First-principles data

Compound  Symmetry  Case  Theory  Result  observed
cubic perovskite potassium magnesium fluoride  Pm-3m, No. 221  -0.5% (110) biaxial strain  RPBE  volume 14.0 Å³ per atom  unstrained KMgF3 (Pm-3m): volume 12.67 Å³/atom (diffraction)
BeZnO2  P3m1, No. 156  uniaxially strained by -1% along [1-100]  PBE  static dielectric constant 10.2  -